Compound; Space group; Functional; Remark; Result; experiment
In₂RbCsI₄; C2; BLYP; doubtful: it includes the strain energy of another functional's geometry; energy of mixing from CsInI2 and RbInI2 in the C2/c structure 6.250 meV/atom; -
hexagonal Gd₂O₂S; P-3m1; PBEsol+U; -; calculated band gap 2.64 eV; optical gap = 4.6 eV (roughly, at an unstated temperature)
AgSr₂Sb; R-3m; DFT (r2SCAN); -; "density 5.368 g/cm³; mean distance to the nearest neighbour 3.438 Å; lattice constant a 5.615 Å; lattice constant c 13.76 Å; mean distance from the Sb site to its 6 nearest neighbours 3.438 Å"; -
Zr₆CN₅; P-31m; hybrid DFT (HSE06); -; formation energy -1.66 eV/atom; -